How well do first-principles methods describe Ba2ThS6 (P42/nmc)?

Band gap. Calculations give 1.27 eV with GGA-PBE, 1.61 eV with r²SCAN+SOC, 1.12 eV with GGA-PBEsol, 2.84 eV with HISS, 1.51 eV with r²SCAN+rVV10, 2.94 eV with GW (G0W0@r²SCAN), 2.28 eV with HSE, 1.53 eV with r²SCAN-L and 1.58 eV with r²SCAN. Experiment gives 2.46 eV (optical measurement).

Lattice constant a. Calculations give 5.508 Å with HSE. In the lab it is 5.481 Å (100 K, diffraction).

Volume. Calculations give 27.7 Å³/atom with PET-OMat-S (machine-learned potential), 27.51 Å³/atom with GGA-PBE, 27.2 Å³/atom with HSE, 27.37 Å³/atom with r²SCAN, 26.89 Å³/atom with r²SCAN+rVV10 and 26.11 Å³/atom with GGA-PBEsol. Experiment gives 26.68 Å³/atom (100 K, diffraction).

Lattice constant c. Calculations give 16.14 Å with HSE. Measurements give 15.986 Å (100 K, diffraction).